crystal & space group & theory & remark & result & observed \\
\hline
K2NbVO6 & Cm & r2SCAN & - & calculated VBM–CBM gap 2.54 eV & - \\
alpha-V2O5 & - & r2SCAN+rVV10 & without LO-TO splitting & highest phonon wavenumber at q = 0 (without LO–TO splitting) 1036 cm^-1 & highest zone-centre phonon 996 cm⁻¹ (layered V2O5 (PDF 41-1426), powder, operando Raman spectroscopy) \\
Li4Ge4Te3Se3 & #8 & HSE06 & - & calculated lowest direct bandgap 1.21 eV; calculated band gap with SOC 1.17 eV & - \\
AgBC4N4 & #215 & r2SCAN & - & magnetic moment per atom 0.00 μB/atom & - \\
PbI2 & #12 & r2SCAN+rVV10 & - & ρ 6.31 g cm⁻³; decomposition energy (negative if stable) 10 meV per atom; atomization energy per atom 2.73 eV per atom & PbI2 (P-3m1): density 6.2 g/cm³ (300 K), cohesive energy 139.7 kcal/mol, or 2.019 eV per atom \\
Na2BeTe2 & #72 & an independent-particle absorption spectrum (r2SCAN+rVV10, shifted to HSE06's gap) & - & IPA optical dielectric constant 5.48; Abbe no. 11.6; spread of the absorption onset energy E_onset between polarisations 0.08 eV; calculated absorption onset relative to the band gap 0.30 eV & - \\
Li3Cu2P2 & #166 & PBEsol & - & room-temperature resistivity 16.0 μΩ-cm & - \\
BiSF & #31 & vdW-DF-cx & - & E_form -1.34 eV per atom & - \\